Computed values

We ran PET-OMAD-S (machine-learned potential) on HfNbCN (space group P3m1) and found that its elastic stiffness constant C44 is 72.12 GPa.
When Fe2CoPd5 (space group P4/mmm) is calculated with EAM (force field), the elastic stiffness constant C44 is 88.34 GPa.
We ran rigid-ion Morse (force field) on Mg4TiSiO8 (space group P3m1) and found that its elastic stiffness constant C44 is 52.51 GPa, its Hill-averaged Poisson ratio is 0.325, its polycrystalline longitudinal sound velocity is 7.112 km s⁻¹, its transverse elastic wave velocity in the polycrystal is 3.618 km s⁻¹ and its θD from the mean sound velocity is 537.8 K.
We ran MACE-MPA-0+D3(BJ) (machine-learned potential) on In2GaAlO6 (space group P-6m2) and found that its elastic stiffness constant C44 is 102.5 GPa, its Hill-averaged Poisson ratio is 0.305, its polycrystalline longitudinal sound velocity is 6.762 km s⁻¹, its transverse elastic wave velocity in the polycrystal is 3.582 km s⁻¹ and its θD from the mean sound velocity is 529.3 K.
We ran GGA-PBE on ScAg2In (space group Fm-3m) and found that its elastic stiffness constant C44 is 57.35 GPa, its direction-averaged Drude plasma frequency is 4.544 eV, its direction-averaged ρλ is 14.88 10⁻¹⁶ Ω m² and its Hill-averaged Poisson ratio is 0.364.
We ran EAM (force field) on Fe5Co4Pd (space group P4/mmm) (remark: doubtful: it relaxed to a cell whose proportions differ from the given one's by over 8%) and found that its elastic stiffness constant C44 is 118.9 GPa, its Hill-averaged Poisson ratio is 0.347, its polycrystalline longitudinal sound velocity is 5.483 km s⁻¹, its transverse elastic wave velocity in the polycrystal is 2.653 km s⁻¹ and its θD from the mean sound velocity is 390.9 K.
We ran GGA-PBEsol on beta-tritin tetranitride and found that its elastic stiffness constant C44 is 33.78 GPa.
We ran MACE-MPA-0 (machine-learned potential) on Rb4RhAuC4 (space group P-3m1) and found that its elastic stiffness constant C44 is 4.81 GPa.
When MoCo2 (space group P63/mmc) is calculated with PET-OMat-S (machine-learned potential), the elastic stiffness constant C44 is 97.25 GPa, the Hill-averaged Poisson ratio is 0.268, the polycrystalline longitudinal sound velocity is 5.896 km s⁻¹, the transverse elastic wave velocity in the polycrystal is 3.318 km s⁻¹ and the θD from the mean sound velocity is 480.0 K.
We ran rigid-ion Morse (force field) on magnesium metastannate (space group R3m) (remark: doubtful: the cell is unstable against strain in DFT) and found that its elastic stiffness constant C44 is 54.55 GPa, its Hill-averaged Poisson ratio is 0.286, its polycrystalline longitudinal sound velocity is 6.690 km s⁻¹, its transverse elastic wave velocity in the polycrystal is 3.665 km s⁻¹ and its θD from the mean sound velocity is 514.5 K.
When K2BaMgP2O8 (space group P-3m1) is calculated with SevenNet-0+D3(BJ) (machine-learned potential), the elastic stiffness constant C44 is 36.96 GPa, the Hill-averaged Poisson ratio is 0.266, the polycrystalline longitudinal sound velocity is 6.055 km s⁻¹, the transverse elastic wave velocity in the polycrystal is 3.418 km s⁻¹ and the θD from the mean sound velocity is 478.2 K.
We ran PET-MAD-S 1.6 (machine-learned potential) on ScInAlN3 (space group P3m1) and found that its elastic stiffness constant C44 is 123.1 GPa.
We ran PET-OMat-S (machine-learned potential) on β-Si3N4 (space group P63/m) (started as P63/m) and found that its elastic stiffness constant C44 is 95.12 GPa. Experimentally, Si3N4 (P63/m) has a C44 of 117 GPa (β, gas-pressure sintered polycrystal, single-crystal constants derived from X-ray elastic constants via Kröner model, X-ray diffraction).
We ran PET-OMat-S (machine-learned potential) on CdHgBe2Te4 (space group P3m1) and found that its elastic stiffness constant C44 is 15.56 GPa.
When TiTa5C6 (space group P-3m1) is calculated with PET-OMAD-S (machine-learned potential), the elastic stiffness constant C44 is 207.2 GPa.
We ran GFN1-xTB (tight binding) on Al2PAs (space group P3m1) and found that its elastic stiffness constant C44 is 27.61 GPa, its Hill-averaged Poisson ratio is 0.296, its empirically estimated Vickers hardness is 4.900 GPa, its polycrystalline longitudinal sound velocity is 6.020 km s⁻¹, its transverse elastic wave velocity in the polycrystal is 3.243 km s⁻¹ and its θD from the mean sound velocity is 387.6 K.
We ran MACE-MPA-0 (machine-learned potential) on In8P7As (space group R3) and found that its elastic stiffness constant C44 is 27.32 GPa, its Hill-averaged Poisson ratio is 0.296, its empirically estimated Vickers hardness is 3.909 GPa, its polycrystalline longitudinal sound velocity is 4.201 km s⁻¹, its transverse elastic wave velocity in the polycrystal is 2.261 km s⁻¹ and its θD from the mean sound velocity is 257.7 K.
When In5Sb3As2 (space group I-4m2) is calculated with GGA-PBEsol, the elastic stiffness constant C44 is 28.16 GPa, the Hill-averaged Poisson ratio is 0.296, the empirically estimated Vickers hardness is 3.321 GPa, the polycrystalline longitudinal sound velocity is 3.697 km s⁻¹, the transverse elastic wave velocity in the polycrystal is 1.989 km s⁻¹ and the θD from the mean sound velocity is 207.1 K.
When KGdIr2Se6 (space group P4/mmm) is calculated with PET-OMat-S (machine-learned potential), the elastic stiffness constant C44 is 12.04 GPa, the Hill-averaged Poisson ratio is 0.393, the polycrystalline longitudinal sound velocity is 3.756 km s⁻¹, the transverse elastic wave velocity in the polycrystal is 1.577 km s⁻¹ and the θD from the mean sound velocity is 184.5 K.
We ran PET-OMat-S (machine-learned potential) on CdZnO2 (space group R3m) and found that its elastic stiffness constant C44 is 22.50 GPa, its Hill-averaged Poisson ratio is 0.374, its polycrystalline longitudinal sound velocity is 4.845 km s⁻¹, its transverse elastic wave velocity in the polycrystal is 2.174 km s⁻¹ and its θD from the mean sound velocity is 298.7 K.
We ran LAK on Ti (space group Fm-3m) and found that its elastic stiffness constant C44 is 73.41 GPa, its Hill-averaged Poisson ratio is 0.323, its polycrystalline longitudinal sound velocity is 6.158 km s⁻¹, its transverse elastic wave velocity in the polycrystal is 3.146 km s⁻¹ and its θD from the mean sound velocity is 398.9 K. Experiment gives Ti (P63/mmc) a Poisson's ratio of 0.32 (298 K), a longitudinal speed of sound of 6.07 km/s (polycrystal, 295 K) and a transverse speed of sound of 3.125 km/s (polycrystal, 295 K). Experiment gives Ti (α, A3, P63/mmc) a Debye temperature of 415 K.
When FePtNi2 (space group P3m1) is calculated with MACE-MPA-0 (machine-learned potential), the elastic stiffness constant C44 is 59.54 GPa, the Hill-averaged Poisson ratio is 0.335, the polycrystalline longitudinal sound velocity is 4.935 km s⁻¹, the transverse elastic wave velocity in the polycrystal is 2.461 km s⁻¹ and the θD from the mean sound velocity is 351.5 K.
When TiSn2S3Se3 (space group P3m1) is calculated with PET-OMat-S+D3(BJ) (machine-learned potential), the elastic stiffness constant C44 is 10.62 GPa and the Hill-averaged Poisson ratio is 0.276.
When HfCrC2 (space group R-3m) is calculated with MACE-MPA-0 (machine-learned potential), the elastic stiffness constant C44 is 200.6 GPa, the Hill-averaged Poisson ratio is 0.250, the polycrystalline longitudinal sound velocity is 6.808 km s⁻¹, the transverse elastic wave velocity in the polycrystal is 3.929 km s⁻¹ and the θD from the mean sound velocity is 599.5 K.
We ran Stillinger-Weber (force field) on Cd6S3SeTe2 (space group P3m1) and found that its elastic stiffness constant C44 is 27.17 GPa, its Hill-averaged Poisson ratio is 0.266, its polycrystalline longitudinal sound velocity is 4.050 km s⁻¹, its transverse elastic wave velocity in the polycrystal is 2.287 km s⁻¹ and its θD from the mean sound velocity is 249.1 K.
We ran PET-OMat-S (machine-learned potential) on CdNiO2 (space group R-3m) and found that its elastic stiffness constant C44 is 57.97 GPa.
We ran PET-OMat-S+D3(BJ) (machine-learned potential) on Mg5S2Se2Te (space group R3m) and found that its elastic stiffness constant C44 is 13.19 GPa.
When Na2CdPbO4 (space group I-4m2) (external pressure of 3 GPa) is calculated with MACE-MPA-0 (machine-learned potential), the elastic stiffness constant C44 is 48.09 GPa.
We ran PET-OMat-S (machine-learned potential) on BaSrIn4P4 (space group P-3m1) and found that its elastic stiffness constant C44 is 33.45 GPa.
We ran PET-OMat-S+D3(BJ) (machine-learned potential) on YScN2 (space group I4_1/amd) and found that its elastic stiffness constant C44 is 132.5 GPa, its Hill-averaged Poisson ratio is 0.194, its polycrystalline longitudinal sound velocity is 8.248 km s⁻¹, its transverse elastic wave velocity in the polycrystal is 5.081 km s⁻¹ and its θD from the mean sound velocity is 712.5 K.
We ran PET-OMat-S (machine-learned potential) on MnCoB2 (space group I-4m2) and found that its elastic stiffness constant C44 is 174.3 GPa, its Hill-averaged Poisson ratio is 0.280, its polycrystalline longitudinal sound velocity is 8.207 km s⁻¹, its transverse elastic wave velocity in the polycrystal is 4.535 km s⁻¹ and its θD from the mean sound velocity is 751.3 K.
When rock-salt zirconium(III) nitride is calculated with AM05, the elastic stiffness constant C44 is 124.4 GPa, the Hill-averaged Poisson ratio is 0.248, the polycrystalline longitudinal sound velocity is 8.095 km s⁻¹, the transverse elastic wave velocity in the polycrystal is 4.684 km s⁻¹ and the θD from the mean sound velocity is 680.4 K. Measurements on ZrN (Fm-3m) find a C44 of 138 GPa (rock salt), a Poisson's ratio of 0.25 and a Debye temperature of 515 K (calorimetric).